[GW (G₀W₀@PBE)] SiC7 in #215: calculated electronic band gap = 3.80 eV
[DFT-PBEsol] Mo2WN3 in #187, in the Mo2CrN3 lattice: calculated electronic band gap = 0.00 eV
[r2SCAN+rVV10] InGaSeTe in Fmmm, +0.75% biaxial strain in the (001) plane: calculated electronic band gap = 0.00 eV
[vdW-DF2] In2GaP3 in Imm2 (remark: doubtful: the gap is so narrow that the bands may be crossed or inverted): calculated electronic band gap = 0.03 eV
[DFT-PBEsol] CaCdGeP2 in P63mc, +2% uniaxial strain along [11-20]: calculated electronic band gap = 0.00 eV
[r2SCAN+rVV10] ordered BaZr0.5Ti0.5O3 in #99: calculated electronic band gap = 2.11 eV; vs experiment: BaZr0.5Ti0.5O3 (alloy, Pm-3m): band gap 3.3 eV (diffuse reflectance)
[GW (G₀W₀@PBE)] WSSe in #164, (0001)-plane biaxial strain: +2.4%, cell clamped out of plane (remark: doubtful): calculated electronic band gap = 1.82 eV; vs experiment: WSSe (P3m1): optical gap 1.89 eV (film, 1 layer, 4 K, reflectance contrast and photoluminescence)
[DFT (r2SCAN)] InGaZnO4 in #160, -3% uniaxial strain parallel to [0001]: calculated electronic band gap = 1.87 eV; vs experiment: unstrained InGaZnO4 (phase not stated): band gap 3.4 eV